Calculated properties

Formula, Space group, Case, Functional, Remark, Result, experiment
Cs4Au6S5, P31m, +1% uniaxial strain along [0001], GGA-PBEsol, without LO-TO splitting, ω_max(Γ) 356 cm⁻¹, -
Sn2GeSi3N8, Pm, -2% biaxial strain in the (010) plane, GGA-PBE, doubtful, hole eff. mass (directional harmonic avg.) 2.147 m₀, -
hexagonal MgMn6Sn6, No. 191, ferromagnetic, LDA, -, DOS within ~0.4 eV of E_F 0.712 states/eV per atom; spin polarization near the Fermi level -24.92 %; maximum spin magnetic moment on a single atom 2.272 Bohr magnetons, "MgMn6Sn6 (P6/mmm): ordered moment = 2.29 μB (single crystal, for Mn, 5 K, single-crystal neutron diffraction)"
orthorhombic Se, No. 51, biaxially strained by +3% in the (001) plane, r2SCAN+D3(BJ), -, atomic volume 24.1 A^3/atom, "unstrained Se (P21/c): volume = 29.25 Å³/atom (150 K, diffraction)"
tetragonal AlLa2NiO6, No. 123, biaxially strained by +1% in the (001) plane, r²SCAN, -, magnetization M 0.06 μ_B/atom, -
tetragonal CoNiSi4, No. 123, uniaxially strained by +2% along [001], GGA-PBEsol, -, DOS within ~0.2 eV of E_F 0.207 states/eV per atom, -
trigonal Cd2CuO4Zn, No. 156, -, SevenNet-l3i5 (machine-learned potential), without LO-TO splitting, ω_max(Γ) 517 cm⁻¹, -
rhombohedral In2SeTe, No. 160, -, MACE-MPA-0+D3(BJ) (machine-learned potential), -, elastic constant C44 7.56 GPa; ν_H 0.294, -
In4P2AsBi, R3m, -, r²SCAN, -, theoretical band gap 0.00 eV, -
monoclinic Bi3Sb, No. 6, uniaxially strained by +0.75% along [001], GGA-PBEsol, -, atomic volume 33.7 A^3/atom, -
rutile O2Sn, -, -, GGA-PBEsol, doubtful, average ε_∞ 4.584; n_∞ (orientational average) 2.141, "electronic permittivity = 4.1 (approximate value), refractive index = 1.997 (at 589 nm)"
ZrTaTi2Si4, Pmm2, -, GGA-PBE, -, DOS within ~0.2 eV of E_F 0.569 states/eV per atom, -